Simulation summary

wurtzite CdSe (P63mc), +3% uniaxial strain along [0001]; Stillinger-Weber (force field); lowest Γ-point phonon frequency excluding acoustic modes (imaginary reported as negative) 72.75 cm⁻¹
Fe$_{2}$OsSi$_{2}$P$_{10}$ (No. 2); DFT-PBE; highest spin magnetic moment among all atomic sites 0.000 μ_B
Ta5As6 (P63/mcm); DFT-PBE (remark: doubtful: it includes the strain energy of another functional's geometry); ΔE$_{f}$ -0.19 eV/atom
HgMg$_{2}$Se$_{2}$S (No. 36); DFT-r2SCAN; ρ 4.666 g/cc; mean nearest-neighbor separation 2.506 angstrom; cell parameter a 12.55 angstrom; unit-cell edge length b 7.265 angstrom; cell parameter along the c axis 6.854 angstrom; mean distance between the mercury site and the 4 closest atoms 2.634 angstrom
GaAgSeS (No. 24), -3% biaxial strain in the (001) plane; DFT-PBEsol; V/N 22.3 Å³/atom
ordered ZnCl$_{1.5}$Br$_{0.5}$ (No. 187); DFT-PBEsol (remark: doubtful); harmonic mean of the directional hole effective masses 2.271 m_e
ZnLi (No. 123); DFT-PBEsol; V/N 14.1 Å³/atom [experimental value: ZnLi (Fd-3m): volume 15.14 Å³/atom (diffraction)]
Eu3In2O5F2 (I4/mmm); DFT-r2SCAN (remark: doubtful); average DOS within approximately ±0.4 eV of the Fermi level 0.214 states/eV per atom; spin polarization ratio near the Fermi energy 86.88 %
SnHfCd$_{4}$O$_{8}$ (No. 10); PBE0@PBE; computed direct band gap 2.906 eV
ordered Ta$_{0.25}$Nb$_{0.75}$Se$_{2}$ (No. 156); GFN1-xTB (tight binding); V/N 17.6 Å³/atom
TlSbO$_{3}$ (No. 148); DFT-r2SCAN; harmonic mean of the directional hole effective masses 2.495 m_e
rhombohedral Sb (No. 166); DFT (LDA); V/N 28.9 Å³/atom [experimental value: volume 30.20 Å³/atom (diffraction)]
Zn6S3Se2Te (P3m1); DFT-PBE; cell parameter a 4.003 angstrom; cell parameter along the c axis 19.63 angstrom; ρ 4.718 g/cc; mean nearest-neighbor separation 2.409 angstrom
Mg3Cd3Sb4 (P-42m), at 1.5 GPa; DFT-PBEsol; V/N 28.2 Å³/atom
Zr$_{2}$HfS$_{6}$ (No. 164), +1.5% shear strain between [1-100] and [11-20]; rev-vdW-DF2; computed E$_{g}$ 0.73 eV
cubic perovskite GaLaO$_{3}$; DFT-PBE; ΔE$_{f}$ -2.58 eV/atom
tetragonal perovskite TiPbO$_{3}$, +2.4% biaxial strain in the (001) plane, other dimensions held; PET-MAD-S 1.6 (machine-learned potential); strain energy per atom 13.40 meV atom⁻¹; ⟨σ$_{∥}$⟩ (tension positive) 6.454 GPa
mullite-type Al$_{4}$Bi$_{2}$O$_{9}$, +2% biaxial strain in the (001) plane, other dimensions held; PBE0@PBE; computed direct band gap 4.883 eV
Mg2C (Fm-3m), -1.2% uniaxial strain along [001]; r2SCAN+D4; V/N 13.0 Å³/atom
ordered Hf$_{0.25}$Zr$_{0.25}$Ti$_{0.5}$O$_{2}$ (No. 8), -1% uniaxial strain along [010]; DFT-r2SCAN; strain energy per atom 0.906 meV atom⁻¹; axial stress under uniaxial loading (tensile positive) -2.174 GPa
RhRu (No. 187); MACE-MPA-0 (machine-learned potential); V/N 13.9 Å³/atom
Ni6 Pt1 Ru1 Si8 (Pm); MACE-MPA-0 (machine-learned potential); Hill-averaged shear modulus G$_{H}$ 72.44 GPa; VRH Young's modulus 189.9 GPa
In2GeSiO7 (Cm), +2% uniaxial strain along [010], other dimensions held; DFT (LDA); computed E$_{g}$ 2.14 eV
TaCu$_{3}$Se$_{3}$S (No. 160); GW (G₀W₀@PBE); computed direct band gap 2.631 eV